We ran r2SCAN on thortveitite-type indium digermanate (+1% equibiaxial strain in (001)) and found that its mean atomic volume is 13.1 Å³/atom. Experiment gives unstrained In2Ge2O7 (C2/m) a volume of 12.73 Å³/atom (300 K, diffraction).
We ran optB88-vdW on intermetallic Hf$_{2}$ZnGa in P4/mmm, #123 and found that its mean atomic volume is 18.1 Å³/atom.
When Sr2LaFeO6 in Fm-3m is calculated with EV93 (remark: not the ground state; doubtful), the direction-averaged hole mass m$_{h}$ (harmonic mean) is 1.909 m₀.
We ran r2SCAN on intermetallic TaV$_{2}$W$_{2}$Mo in Amm2, #38 (in the unit cell of TaNb$_{2}$W$_{2}$Mo) and found that its DOS within ~0.2 eV of E$_{F}$ is 1.015 states/eV per atom, its free-carrier plasma energy averaged over all directions is 5.646 eV and its ⟨ρλ⟩ (orientational average) is 7.574 10⁻¹⁶ Ω m².
We ran MS0 on GeMoSi in Cmmm, #65 and found that its formation energy from the elements is -0.24 eV/atom.
We ran GFN1-xTB (tight binding) on CaF2-type nickel disilicide (+2.25% equibiaxial strain in (110)) and found that its ΔE vs. the undeformed cell is 3.965 meV per atom and its average in-plane stress (tensile positive) is 1.773 GPa.
When AsP$_{2}$RbZn$_{4}$ in P4/mmm, #123 is calculated with MS1 (remark: doubtful: the gap is so narrow that the bands may be inverted), the conduction-band effective mass is 0.19 m₀.
We ran PET-MAD-S 1.6 (machine-learned potential) on the lithium strontium phosphide LiSrP in P4/nmm, #129 and found that its lowest q = 0 optical phonon frequency ν$_{opt}$ (minus sign if imaginary) is 101.7 1/cm.
When calcium metatantalate in P4/mmm, #123 (in the unit cell of SrTa$_{2}$O$_{6}$) is calculated with r2SCAN (remark: doubtful), the birefringence n$_{∥}$ − n$_{⊥}$ relative to the optic axis is 0.005.
When K$_{4}$NiP$_{2}$S$_{8}$ in P$\bar{1}$, #2 is calculated with r2SCAN, the mean atomic volume is 26.1 Å³/atom.
When BBr$_{2}$Cd$_{2}$O$_{3}$Rb in R32, #155 is calculated with r2SCAN (remark: without LO-TO splitting), the highest-frequency Γ mode without LO–TO splitting is 1238 1/cm.
We ran PET-MAD-S 1.6+D3(BJ) (machine-learned potential) on the hafnium tin selenide Hf$_{2}$SnSe$_{6}$ in P$\bar{3}$m1, #164 (+1.5% biaxial strain in (0001), no Poisson relaxation) (remark: without LO-TO splitting) and found that its highest-frequency Γ mode without LO–TO splitting is 261 1/cm.
When intermetallic MoRh$_{2}$Zn in P4/mmm, #123 is calculated with PBEsol, the mean atomic volume is 13.7 Å³/atom.
When InAl4P5 in R3m is calculated with BLYP+D3(BJ), the formation energy from the elements is -0.66 eV/atom.
We ran PBEsol on intermetallic VNi$_{2}$Ag in P4/mmm, #123 (remark: doubtful) and found that its average band velocity magnitude at E$_{F}$ is 2.985 10⁵ m/s.
We ran r2SCAN on intermetallic BaTl$_{2}$ in Imma, #74 and found that its mean atomic volume is 34.3 Å³/atom.
We ran MACE-MPA-0 (machine-learned potential) on TiCo2Al2 in I4/mmm (at 2 GPa) (remark: doubtful: it relaxed to a cell whose proportions differ from the given one's by over 8%) and found that its mean atomic volume is 13.3 Å³/atom.
We ran PBEsol on intermetallic Ti$_{3}$Mo$_{5}$ in Cmmm, #65 and found that its formation energy from the elements is -0.09 eV/atom.
When the strontium platinum tungsten oxide SrPtWO$_{6}$ in P312, #149 is calculated with PBEsol, the bulk modulus K is 100 GPa.
We ran r2SCAN on AlGa2P2Sb in Cm (-2% biaxial strain in the (100) plane) and found that its lowest q = 0 optical phonon frequency ν$_{opt}$ (minus sign if imaginary) is 76.98 1/cm.
We ran PBEsol on the tin bismuth telluride Sn$_{2}$Bi$_{2}$Te$_{5}$ in Cm, #8 and found that its formation energy from the elements is -0.20 eV/atom.
We ran PBEsol on Ga in R-3m (at 3 GPa) and found that its mean atomic volume is 20.9 Å³/atom. Experimentally, Ga (Cmcm) at ambient pressure has a volume of 18.63 Å³/atom (220 K, diffraction).
When Br$_{5}$Ca$_{2}$ClInTl in P1, #1 is calculated with MACE-MPA-0 (machine-learned potential) (remark: without LO-TO splitting), the highest-frequency Γ mode without LO–TO splitting is 212 1/cm.
We ran HSE06 on rubidium hexachlorozirconate in R$\bar{3}$, #148 and found that its calculated direct gap E$_{g}$,dir is 5.032 eV.
When the aluminum phosphide AlP$_{3}$ in R$\bar{3}$m, #166 is calculated with PET-MAD-S 1.6 (machine-learned potential) (remark: without LO-TO splitting), the highest-frequency Γ mode without LO–TO splitting is 433 1/cm.
When the copper zinc tin oxide CuZnSn$_{2}$O$_{6}$ in R3, #146 is calculated with r2SCAN, the largest on-site spin moment is 0.691 Bohr magnetons.
We ran r²SCAN+rVV10 on BaMnOS in P2$_{1}$/m, #11 (+2% equibiaxial strain in (010)) and found that its net magnetization is 0.00 μB per atom.
We ran PET-OMat-S (machine-learned potential) on AlB$_{2}$GaIn$_{2}$P$_{6}$ in P1, #1 and found that its formation energy from the elements is -0.21 eV/atom.
We ran r²SCAN+D3(BJ) on ordered HfBr$_{2.5}$Cl$_{0.5}$ in Amm2, #38 and found that its formation energy from the elements is -1.76 eV/atom.
We ran HSE06+D3(BJ) on cobalt(IV) oxide in R$\bar{3}$m, #166 (remark: doubtful) and found that its calculated E$_{g}$ is 2.41 eV.
We ran HSE06 on CLa$_{2}$N$_{2}$O$_{2}$ in P$\bar{3}$m1, #164 and found that its calculated E$_{g}$ is 5.12 eV.
When intermetallic CaAg$_{5}$ in F$\bar{4}$3m, #216 is calculated with PET-OMat-S (machine-learned potential), the lowest q = 0 optical phonon frequency ν$_{opt}$ (minus sign if imaginary) is 40.81 1/cm.